First-principles data

CaMg2Bi2 [P-3m1], (11-20) surface, 7.2 Å film; DFT-PBE; mean distance to the nearest neighbour 2.977 Å; distance between the film's outermost nuclei 5.250 Å; shortest distance between two atoms 2.900 Å
Cs3As5O9 [P31m], neutral As vacancy (site 2 of 2), 34-atom cell, from the pure elements; DFT-r2SCAN (remark: doubtful: it includes the strain energy of another functional's geometry); formation energy 4.87 eV
Na4MgTe2Cl2 [#139]; DFT (LDA); formation energy -1.25 eV/atom
Al2CoCu(110) slab [#123], film 6.0 angstroms in thickness; DFT-PBE; density of states within about 0.2 eV of the Fermi level 0.596 states/eV per atom
Sr2HfSnO6 [#87]; DFT-PBEsol (remark: doubtful: it includes the strain energy of another functional's geometry); formation energy -2.95 eV/atom
Rb2AgInCl6 double perovskite [#225]; PBE+D3 (remark: doubtful: it includes the strain energy of another functional's geometry); formation energy -1.60 eV/atom
B1 AlAs; DFT-PBEsol; volume 18.1 Å³/atom [experiment: AlAs (F-43m): volume = 22.67 Å³/atom (diffraction)]
RuAl [#123], +3% biaxial strain in the (001) plane; DFT-PBEsol; lattice constant a 3.065 Å; lattice constant c 2.901 Å